DFT results

When tetragonal NbF4 (niobium tetrafluoride) in I4/mmm is calculated with r²SCAN+rVV10, the average volume per atom is 13.1 Å³/atom.
When monoclinic W2SiO6 in Cm is calculated with r²SCAN+rVV10, the average volume per atom is 11.7 Å³/atom.
When CuInO in I4/mmm is calculated with r2SCAN, the average volume per atom is 16.2 Å³/atom.
We ran r2SCAN on trigonal indium carbide In5C3 in P-3m1 and found that its average volume per atom is 21.3 Å³/atom.
When Tc5RuSb in P21/m is calculated with r2SCAN, the average volume per atom is 15.7 Å³/atom.
When Cu2MoO6 in P-1 is calculated with r2SCAN, the average volume per atom is 14.3 Å³/atom.
We ran r2SCAN on orthorhombic Ca4Nd4Cu3Al2O16 in Cmcm and found that its average volume per atom is 12.0 Å³/atom.
When cubic palladium indium bismuth antimonide PdIn4Bi3Sb in P-43m is calculated with r²SCAN+rVV10, the average volume per atom is 33.0 Å³/atom.
When trigonal Sb2B9N9 in P321 is calculated with r²SCAN+rVV10, the average volume per atom is 12.3 Å³/atom.
We ran r²SCAN+U on monoclinic lanthanum copper oxide La2Cu2O5 in P2/c and found that its average volume per atom is 13.2 Å³/atom. When La2Cu2O5 (Pbam) is measured, the volume is 12.52 Å³/atom (296 K, diffraction).
When Ni3TiTe5 in P-1 is calculated with r²SCAN+rVV10, the average volume per atom is 22.0 Å³/atom.
When trigonal tin telluride Sn5Te4 in P3m1 is calculated with r²SCAN+rVV10, the average volume per atom is 32.1 Å³/atom.
When cubic Ag4(SeO3)Se in P2_13 is calculated with HSE06, the average volume per atom is 18.4 Å³/atom.
When orthorhombic niobium palladium telluride NbPd3Te3 in Amm2 is calculated with r²SCAN+rVV10, the average volume per atom is 21.7 Å³/atom.
When orthorhombic AlHTe in Pnnm is calculated with r²SCAN+rVV10, the average volume per atom is 22.8 Å³/atom.
We ran r²SCAN+U on Ni3VO5 in R-3m and found that its average volume per atom is 10.0 Å³/atom.
When trigonal Cd(OH)Cl (cadmium chloride hydroxide) in P3m1 is calculated with r²SCAN+rVV10, the average volume per atom is 14.7 Å³/atom. In experiments on Cd(OH)Cl (P63mc), the volume is 14.87 Å³/atom (diffraction).
When monoclinic CaSn(CO3)2 in P2_1 is calculated with r2SCAN, the average volume per atom is 12.7 Å³/atom.
We ran r²SCAN+rVV10 on Bi3NbO5 in Pca21 and found that its average volume per atom is 17.9 Å³/atom.
We ran r2SCAN on YIrW3O12 in R-3 and found that its average volume per atom is 19.7 Å³/atom.
We ran r²SCAN+rVV10 on hexagonal Hf-Co-Bi compound HfCo2Bi in P6_3/mmc and found that its average volume per atom is 16.6 Å³/atom.
When orthorhombic strontium yttrium antimonide Sr3Y2Sb4 in Pmc2_1 is calculated with r²SCAN+rVV10, the average volume per atom is 34.0 Å³/atom.
We ran PBEsol on tetragonal Co-Al compound Co7Al6 in I4/mmm and found that its average volume per atom is 11.2 Å³/atom.
We ran r2SCAN on orthorhombic chromium silicide Cr6Si5 in Ibam and found that its average volume per atom is 12.3 Å³/atom.
We ran r²SCAN+rVV10 on monoclinic AuGeP in Cc and found that its average volume per atom is 19.7 Å³/atom.
When orthorhombic InBi (indium bismuthide) in Pnnm is calculated with r²SCAN+rVV10, the average volume per atom is 35.7 Å³/atom. When InBi (P4/nmm) is measured, the volume is 29.88 Å³/atom (diffraction).
We ran r2SCAN on CrAgIn8 in P4mm and found that its average volume per atom is 24.2 Å³/atom.
When tetragonal nickel hafnium telluride NiHfTe in P4/nmm is calculated with r²SCAN+rVV10, the average volume per atom is 20.8 Å³/atom.
When NbMo3N4 in P63mc is calculated with r2SCAN, the average volume per atom is 10.2 Å³/atom.
When orthorhombic Mn-Co-Cu-Al compound MnCo2CuAl4 in Cmmm is calculated with r2SCAN, the average volume per atom is 12.2 Å³/atom.
When orthorhombic Sb2F5 in Cmmm is calculated with r²SCAN+rVV10, the average volume per atom is 20.9 Å³/atom.
We ran r²SCAN+rVV10 on CuSnP in P63mc and found that its average volume per atom is 19.9 Å³/atom.